AuLiY (space group Cm); HISS; computed energy gap 0.0 eV
C₂Hf₃N₂Nb (space group P4/mmm); DFT (PBEsol); enthalpy of formation -1.4 eV per atom
Au₃La₂Si (space group Pmm2); DFT (PBEsol); DOS within ~0.2 eV of E_F 0.605 states/eV per atom; G_VRH 28.62 GPa; Hill Young's modulus E_H 77.49 GPa; direction-averaged Drude plasma frequency 3.621 eV; ⟨ρλ⟩ (orientational average) 17.81 10⁻¹⁶ Ω m²; Poisson's ratio from the Hill-averaged bulk and shear moduli 0.354
PdSb₃Ta₂ (space group P4̄m2), lattice parameters set to Zr₂PdSb₃ values; PET-OMAD-S (machine-learned potential); wavenumber of the lowest-lying optical phonon at the Brillouin zone centre (negative if imaginary) 71.56 cm⁻¹
GaMnV (space group I4mm), uniaxially strained by +1.5% along [001]; PET-OMat-S (machine-learned potential) (remark: without LO-TO splitting); ω_max(Γ) 312 cm⁻¹
S₂Se₄Zr₃ (space group R3), under an applied pressure of 0.5 GPa; r²SCAN+rVV10; computed lowest direct bandgap 1.349 eV
Ge4SSe2Te (space group C2/m); hybrid DFT (HSE06) (remark: doubtful); average electron effective mass 0.11 mₑ
As₂HfRu₂ (space group I4/mmm), lattice parameters set to HfRu₂P₂ values; hybrid DFT (HSE06); computed energy gap 0.0 eV
FLaTe (space group R3̄m); CAM-B3LYP; computed energy gap 4.4 eV
β-molybdenum monoboride, (001) in-plane biaxial strain of -0.8%; hybrid DFT (HSE06) (remark: without LO-TO splitting); ω_max(Γ) 687 cm⁻¹
Cu2ScAlS4 (space group I-42m); PBE0; computed lowest direct bandgap 3.555 eV
InScSe₂ (space group P6₃/mmc), (0001) in-plane biaxial strain of -1%; DFT (PBEsol) (remark: without LO-TO splitting); ω_max(Γ) 297 cm⁻¹
Bi₂Li₅Rb (space group P3m1); SG4; stiffness matrix element C44 3.78 GPa; Poisson's ratio from the Hill-averaged bulk and shear moduli 0.261
AlInMgSe₄ (space group I4̄), (110) in-plane biaxial strain of +1.5%; WC; computed lowest direct bandgap 1.699 eV
CaF₆MgRb₂ (space group Fm3̄m); DFT (LDA); Poisson's ratio from the Hill-averaged bulk and shear moduli 0.271; polycrystalline longitudinal elastic wave velocity v_l 5.676 km/s; polycrystalline transverse sound velocity 3.184 km/s; Debye temperature (elastic) 434.8 K
AlMoTi₂ (space group Ama2); PET-MAD-S 1.6 (machine-learned potential); wavenumber of the lowest-lying optical phonon at the Brillouin zone centre (negative if imaginary) 113.7 cm⁻¹
Hg₃SSe₂ (space group I4̄m2); DFT (LDA); wavenumber of the lowest-lying optical phonon at the Brillouin zone centre (negative if imaginary) 20.09 cm⁻¹
AuPdS₄V₂ (space group P3̄m1); r²SCAN+SOC; mean atomic volume 16 A^3/atom
O₄Sc₃Y₅ (space group C2); hybrid DFT (HSE06); computed energy gap 0.0 eV
H₅I₂N (space group Imm2); vdW-DF3-opt1; mean atomic volume 19 A^3/atom
cubic antiperovskite OSiSr₃; PBEsol+D3(BJ); mean atomic volume 24 A^3/atom; vs experimental value: OSiSr3 (Pnma): volume 25.54 Å³/atom (diffraction)
Mo₂S₅Se₃W₂ (space group Cm); GFN1-xTB (tight binding) (remark: doubtful: it relaxed to a cell whose proportions differ from the given one's by over 8%); mean atomic volume 18 A^3/atom
AuC₂Cs (space group P4/mmm); hybrid DFT (HSE06); density 4.815 g/cc; mean nearest-neighbour distance 1.984 angstrom; length of lattice vector a 4.841 angstrom; length of lattice vector c 5.208 angstrom; Cs-site bond length averaged over the 8 nearest neighbours 3.478 angstrom
NaBSiS4 (space group I-4); PET-OMAD-S (machine-learned potential); mean atomic volume 20 A^3/atom
wurtzite cadmium sulphide (space group P6₃mc), uniaxially strained by +1% along [0001]; DD-r²SCANH; computed lowest direct bandgap 2.520 eV; vs experimental value: unstrained CdS (P63mc): band gap 2.42 eV
AlVO4 (space group F-43m); LDA+U (remark: doubtful); direction-averaged hole mass m_h (harmonic mean) 1.753 mₑ
Li₃SSbSe₃ (space group Cm); DFT (r2SCAN); enthalpy of formation -0.9 eV per atom
CsNbO3 (space group R3m); r²SCAN0; mean atomic volume 15 A^3/atom; vs experimental value: CsNbO3 (P21/c): volume 18.67 Å³/atom (diffraction)
CSi3 (space group P-4m2); HISS; computed energy gap 0.0 eV
Pt2NiAl3 (space group R3m), -0.5% biaxial strain in the (11-20) plane; DFT (r2SCAN); DOS within ~0.2 eV of E_F 0.457 states/eV per atom; strain-induced change in total energy 0.329 meV atom⁻¹; average in-plane stress (tensile positive) -0.615 GPa
3R-molybdenum ditelluride (space group R3m), (0001) in-plane biaxial strain of -1.5%; PBEsol on HSE06 bands + SOC (remark: doubtful); directionally averaged electron mobility at 300 K 142.5 cm²/(V s); electron mobility at 300 K averaged over directions in the strained plane 132.4 cm²/(V s); cross-plane electron mobility (normal to the strained plane, 300 K) 162.7 cm²/(V s); μ_p normal to the strained plane at 300 K 0.919 cm²/(V s)
BaPdSn₃ (space group I4mm); DFT (LDA); DOS within ~0.2 eV of E_F 0.355 states/eV per atom